Simulation summary

According to MACE-MPA-0 (machine-learned potential), MgCdZn<sub>2</sub> intermetallic (space group Cmmm, No. 65) (remark: without LO-TO splitting) has an ω<sub>max</sub>(Γ) of 235 cm⁻¹. At the BLYP+D3 level, ZnAs (space group Pbca) shows a calculated electronic band gap of 0.48 eV. Experimentally, it has a band gap of 0.9 eV (diffuse reflectance). According to PBEsol, CaCuAsN (space group P4/nmm) has an enthalpy of formation of -0.53 eV atom⁻¹. At the PBEsol level, La2O2Se (space group I4/mmm) (-0.5% biaxial strain in the (001) plane) (remark: without LO-TO splitting) shows an ω<sub>max</sub>(Γ) of 457 cm⁻¹. At the r2SCAN level, BiAuOSe (space group Cmme) (remark: without LO-TO splitting) shows an ω<sub>max</sub>(Γ) of 401 cm⁻¹. At the r2SCAN level, CaPtZnAl2 (space group I4mm) shows a V/N of 19.0 Å3/atom. At the WC level, the yttrium zirconium nitride YZr<sub>3</sub>N<sub>4</sub> (space group Pm-3m, No. 221) shows an enthalpy of formation of -1.91 eV atom⁻¹. At the r2SCAN level, NbW intermetallic (space group Fd-3m, No. 227) (under uniaxial strain of -3% in the [001] direction) shows a V/N of 16.6 Å3/atom. According to HISS, the potassium gallium hydride K<sub>2</sub>GaH<sub>5</sub> (space group P4/mmm, No. 123) (in the unit cell of K<sub>2</sub>AlH<sub>5</sub>) (remark: without LO-TO splitting) has an ω<sub>max</sub>(Γ) of 1524 cm⁻¹. At the LDA level, molybdenum hemicarbide (space group P-3m1, No. 164) shows a min. optical phonon freq. at Γ (imag. as negative) of 204.7 cm⁻¹. At the HSE12 level, Zr4C3N (space group P4/mmm) shows a density of states within about 0.2 eV of the Fermi energy of 0.151 states/eV per atom. At the PBEsol level, the lithium titanium carbide LiTi<sub>2</sub>C (space group Cm, No. 8) shows a density of states within about 0.4 eV of the Fermi energy of 0.804 states/eV per atom. According to r2SCAN, ScInAl2N4 (space group P-4m2) has an enthalpy of formation of -1.24 eV atom⁻¹. At the r2SCAN level, Ta2VCrCo2 (space group C2/m) shows a ⟨d⟩ from the Cr site to its 6 NNs of 2.405 angstrom. At the LDA level, Y<sub>3</sub>Cu<sub>3</sub>SiGe<sub>2</sub> (space group P-62m, No. 189) shows a density of states within about 0.2 eV of the Fermi energy of 0.144 states/eV per atom. According to GW (G₀W₀@HSE06), B<sub>4</sub>PN<sub>3</sub> (space group Imm2, No. 44) has a calculated electronic band gap of 2.91 eV. According to HSE06, CdSe (space group P42/mnm) (on the lattice of CdS) has an average nearest-neighbor distance ⟨d<sub>NN</sub>⟩ of 2.519 angstrom and a ⟨d⟩ from the Se site to its 4 NNs of 2.556 angstrom. At the PBEsol+DMFT level, dimolybdenum nitride (space group P-31m, No. 162) shows a highest long-lived on-site d-electron moment in the paramagnetic (PM) phase of 0.078 μB, a largest unscreened (instantaneous) d-shell local moment of 1.754 μB and a quasi-particle mass in units of the bare band mass of 1.133. According to PBEsol, the lead cadmium tin telluride Pb<sub>3</sub>CdSnTe<sub>5</sub> (space group R3m, No. 160) (remark: doubtful: the gap is so narrow that the bands may be inverted) has a hole effective mass (harmonic mean over directions) of 0.173 m₀. At the r2SCAN level, AgRh<sub>4</sub>Ti<sub>5</sub> intermetallic (space group P4/mmm, No. 123) shows an enthalpy of formation of -0.61 eV atom⁻¹. According to r²SCAN+D3(BJ), HP1-silicon(IV) sulfide (space group P2<sub>1</sub>/c, No. 14) (pressurized to 2 GPa) (remark: without LO-TO splitting) has an ω<sub>max</sub>(Γ) of 611 cm⁻¹. Experiment gives SiS2 (bulk chain structure of edge-sharing tetrahedra, Ibam) at ambient pressure a highest zone-centre phonon of 630 cm⁻¹ (Raman). At the PBEsol level, La<sub>2</sub>Cu<sub>2</sub>In intermetallic (space group Immm, No. 71) shows a density of states within about 0.2 eV of the Fermi energy of 0.817 states/eV per atom, a Hill shear modulus of 20.35 GPa, a Young's modulus (Voigt–Reuss–Hill average) of 55.38 GPa, a Poisson's ratio from the Hill-averaged bulk and shear moduli of 0.360, a v<sub>L</sub> (polycrystal) of 3.512 km s⁻¹ and a transverse elastic wave velocity in the polycrystal of 1.641 km s⁻¹. According to HSE06+D3, Ca4Cl3FAt4 (space group I-42m) has a ρ<sub>calc</sub> of 5.061 g cm⁻³, an average nearest-neighbor distance ⟨d<sub>NN</sub>⟩ of 2.870 angstrom, a unit cell dimension a of 6.236 angstrom, a cell parameter along the c axis of 18.99 angstrom, a F–neighbour distance averaged over the 4 closest atoms of 2.542 angstrom and a Cl–neighbour distance averaged over the 4 closest atoms of 2.771 angstrom. At the PBEsol level, the lutetium zirconium oxide Lu<sub>2</sub>Zr<sub>2</sub>O<sub>7</sub> (space group C2/m, No. 12) shows a V/N of 15.6 Å3/atom.